DFT results

formula  space group  case  method  remark  calculated energy band gap [eV]  measured
Mn$_3$MoPd$_{12}$  P4/mmm  pressurized to 6 GPa  PBEsol+DMFT  -  0.00  -
Bi4Se3  R-3m  on the lattice of Sb4Se3  r2SCAN+D3(BJ)  -  0.00  -
AgAlCuTi  F-43m  -  HSE06  -  0.00  -
AgCuGeS$_3$  Cm  -2.25% equibiaxial strain in (001), other strain components zero  HSEsol  -  0.75  -
AlBa$_2$O$_4$  I4/mmm  -  HSE06  -  0.00  -
Cd$_4$Se$_7$TeZn$_4$  P3m1  under +6.75% shear between [11-20] and [0001]  BEEF-vdW  doubtful: the gap is so narrow that the bands may be crossed or inverted  0.02  -
LiNaS$_2$Zn  P3m1  -  evGW@r2SCAN  -  4.26  LiNaS2Zn (alloy, P-3m1): band gap = 3.41 eV (UV-Vis transmission)
Al$_2$Ir$_3$Ta  P4/mmm  -  TPSS  -  0.00  -
CdZn7S8  P3m1  -  HSE06  -  2.80  -
ZnGaAsS  R3m  -0.8% biaxial strain in the (0001) plane  r2SCANh  -  1.95  -
CrNi$_6$Ti  Pmm2  -  HSE06  -  0.00  -
BeZnSiGeAs4  C2  I-4 order  r²SCAN  -  0.95  -
C$_{14}$H$_{12}$CoN$_2$O$_{10}$  P-1  pressurized to 4 GPa  HSE06  -  2.48  -
CTe2  Pbcn  at 2 GPa  HSE06  -  0.42  -
Ag$_3$NbSeTe$_3$  R3m  -  DD-RSH-CAM  -  2.02  -
AsCHf$_2$  P6$_3$/mmc  +2% equibiaxial strain in (0001), other strain components zero  HSE06  -  0.00  -